Calculated properties

Crystal & Space group & Case & Method & Result & experiment \\
\hline
La2AlRhO6 & Pmc21 & (100) surface & r²SCAN & specific surface energy 1.61 J/m^2 & - \\
Cs5La6CuSe12 & P321, no. 150 & - & HSE & calculated bandgap energy 2.65 eV & - \\
WIr7 & Fm-3m & dilute Cu solute & r²SCAN & E_sol(Cu) -1.04 eV; solution enthalpy ΔH_sol of Cu at the solid solubility limit -1.04 eV; ΔV per Cu atom -2.7 Å3; excess of the dissolution enthalpy at saturation over its element-referenced value 0.00 eV & - \\
Mn4NiBi4 & P-1, no. 2 & - & r²SCAN & E_form 0.01 eV per atom & - \\
MgSc3Rh4Te4 & P-43m, no. 215 & (110) slab & r²SCAN & Ead (intact H2, r2SCAN) -0.18 eV & - \\
BiCdO2I & Cmcm & - & HSE & calculated bandgap energy 2.37 eV & BiCdO2I (alloy, I4/mmm): band gap = 2.52 eV (nanostructure, optical absorption edge) \\
In4AsP3 & I-42m & - & r²SCAN+rVV10 & net magnetization 0.00 μB per atom & - \\
AgAlP2S6 & C2, no. 5 & - & r²SCAN+rVV10 & net magnetization 0.00 μB per atom & - \\
V5B6 & Pmma & (111) surface & r²SCAN & specific surface energy 3.32 J/m^2 & - \\
Li3YN2 & Ia-3, no. 206 & - & HSE & calculated min. direct gap 3.33 eV; calculated band gap with SOC 3.02 eV; volumetric mass density 3.24 g cm⁻³; energy above the lowest-energy combination of other phases 9 meV per atom & - \\
Na2TaNbO6 & R3 & - & r²SCAN & bulk modulus K 89 GPa & - \\
EuCo2P2 & I4/mmm, no. 139 & - & r²SCAN & volumetric mass density 7.15 g cm⁻³; energy above the lowest-energy combination of other phases -81 meV per atom; atomisation energy per atom 4.59 eV per atom; DOS at EF 0.63 per eV per atom & - \\
KAgV2F12 & R-3, no. 148 & - & r²SCAN & volumetric mass density 3.72 g cm⁻³; energy above the lowest-energy combination of other phases 14 meV per atom; atomisation energy per atom 4.27 eV per atom & - \\
Fe6RuRh & Pmma, no. 51 & (114) slab, slab: large & RPBE & N adsorption energy (RPBE) -0.79 eV; O adsorption energy (RPBE) -0.56 eV; RPBE adsorption energy difference E_ads(N) − E_ads(O) -0.22 eV & - \\
LiSrAl2N3 & P6_3/mmc, no. 194 & - & HSE & calculated min. direct gap 2.00 eV & - \\
NiPtO3 & P21/c & - & r²SCAN+U & largest atomic magnetic moment 1.66 Bohr magnetons; volume magnetization μ0M 0.00 T; energy by which FM order is favored over the best competing order -1 meV per magnetic atom & - \\
TiReC2 & P6_3/mmc, no. 194 & - & r²SCAN & E_form -0.32 eV per atom & - \\
La2Hf3Nb2N7 & Pm, no. 6 & - & r²SCAN & shear elastic modulus 137 GPa; Young's modulus (Y) 341 GPa & - \\
CuNi14CoTh16N32 & I4/m & neutral N vacancy & r²SCAN & total magnetic moment difference (cell with one vacancy minus perfect cell) -0.12 Bohr magnetons & - \\
monoclinic CoGe & - & - & HSE & calculated bandgap energy 0.00 eV & CoGe (P213): band gap = 0 eV (metallic, no gap) \\
LaBi2 & Cmce & - & r²SCAN+rVV10 & volume per atom 33.0 Å³ per atom & - \\
La2ZnO2Te2 & P42/nmc & - & r²SCANh & calculated bandgap energy 2.59 eV & - \\
Ba4C7 & P2_12_12_1, no. 19 & - & r²SCAN+rVV10 & volumetric mass density 4.55 g cm⁻³; energy above the lowest-energy combination of other phases 23 meV per atom; atomisation energy per atom 5.84 eV per atom & - \\
Na2As7Te12 & C2/m, no. 12 & - & r²SCAN & bulk modulus K 29 GPa & - \\